Compound & Symmetry & Case & expt. & Functional & Remark & Result \\
\hline
AgReO4 & I41/a & - & volume = 14.18 Å³/atom (297 K, diffraction) & DFT (r2SCAN) & - & average volume per atom 13.9 Å³/atom \\
SrAg$_2$ & Imma, No. 74 & zirconium dopant on a strontium site, 1 out of 8 & - & optB88-vdW & doubtful: it includes the strain energy of another functional's geometry & substitution energy 2.33 eV \\
InAl$_2$N$_2$As (11$\bar{2}$0) surface & P3m1, No. 156 & 5.2 Å thick film & - & DFT-LDA & doubtful: it includes the strain energy of another functional's geometry & specific surface energy 1.08 J m⁻² \\
InAlS3 & P63/mmc & (10-10) surface, 13.5 Å film & - & HSE06@PBE & - & ionization potential (IP) 6.17 eV \\
tetragonal rutile VO$_2$ (100) surface & - & 4.6 Å thick film & - & SevenNet-0 (machine-learned potential) & - & specific surface energy 0.65 J m⁻² \\
TaNbP$_2$ & Pmm2, No. 25 & bismuth dopant on a tantalum site, 1 out of 8 & - & DFT (PBEsol) & - & a-axis lattice constant 3.325 Å; lattice parameter b 3.342 Å; cell parameter along the c axis 5.746 Å; average distance from the dopant site to its 6 nearest neighbors 2.707 Å; per-atom volume change ΔV/V$_0$ 2.815 % \\
HfTa$_3$WC$_5$ & Imm2, No. 44 & - & - & PET-MAD-S 1.6 (machine-learned potential) & - & formation energy -0.63 eV per atom \\
FeGa$_3$ (100) surface & P4$_2$/mnm, No. 136 & 12.4 Å thick film & - & DFT (PBEsol) & doubtful & WF 4.25 eV \\